Simulation summary

At the PET-OMAD-S (machine-learned potential) level, STO (SrTiO$_3$) (space group R3m, #160) shows a V/N of 11.8 Å3/atom. When SrTiO3 (Pm-3m) is measured, the volume is 11.85 Å³/atom (diffraction). At the PBE+D3 level, In$_3$GaTe$_4$ (space group P3m1, #156) (-1% biaxial strain in the (0001) plane) shows a V/N of 34.6 Å3/atom. At the DFT (PBEsol) level, SnZrO$_3$ (space group Pm$\bar{3}$m, #221) shows a V/N of 14.1 Å3/atom. According to r2SCAN meta-GGA, CdAs (space group P6$_3$/mmc, #194) has a V/N of 22.7 Å3/atom. At the r2SCAN+D3(BJ) level, Sb4S3Te3 (space group C2/m) shows a V/N of 29.1 Å3/atom. According to PET-OMat-S (machine-learned potential), HfTaCN (space group P3m1, #156) has a V/N of 11.8 Å3/atom. At the PBE+U level, Eu$_2$Nd$_3$Hg$_3$ (space group P6$_3$/mcm, #193) shows a V/N of 32.2 Å3/atom. According to rVV10, Ge$_2$Sc$_2$Te$_5$ (space group P$\bar{3}$m1, #164) (+1.2% biaxial strain in the (0001) plane) has a V/N of 30.2 Å3/atom. At the r2SCAN+SOC level, zirconium dioxide (ZrO$_2$) (space group I4/m, #87) shows a V/N of 14.4 Å3/atom. Measurements on ZrO2 (P21/c) find a volume of 11.73 Å³/atom (298 K, diffraction). At the DFT (PBEsol) level, η-AuSn$_4$ (space group Ccce, #68) (+0.5% biaxial strain in the (001) plane) shows a V/N of 24.9 Å3/atom. As measured, unstrained AuSn4 (Aea2) has a volume of 24.84 Å³/atom (diffraction). At the PET-OMAD-S (machine-learned potential) level, Ag2Ge2O3 (space group R-3m) (at 4.5 GPa) shows a V/N of 13.5 Å3/atom. At the optB88-vdW level, BAlAs$_2$ (space group P$\bar{3}$m1, #164) shows a V/N of 16.3 Å3/atom. According to DFT-LDA, Cu2ZnSnSe4 (space group I-42m) (-3% uniaxial strain along [001]) has a V/N of 22.0 Å3/atom. Experimentally, unstrained Cu2ZnSnSe4 (I-42m) has a volume of 22.93 Å³/atom (diffraction). According to rigid-ion Morse (force field), ZrTi$_3$O$_8$ (space group Cmmm, #65) has a V/N of 11.0 Å3/atom. At the r2SCAN+D3(BJ) level, cubic LAO (+1.5% uniaxial strain along [110]) shows a V/N of 10.9 Å3/atom. Measurements on unstrained LaAlO3 (Pm-3m) find a volume of 11.11 Å³/atom (diffraction). According to DFT (PBEsol), Mn$_3$WP$_2$As$_2$ (space group Pm, #6) (+2.4% biaxial strain in the (001) plane) has a V/N of 13.8 Å3/atom.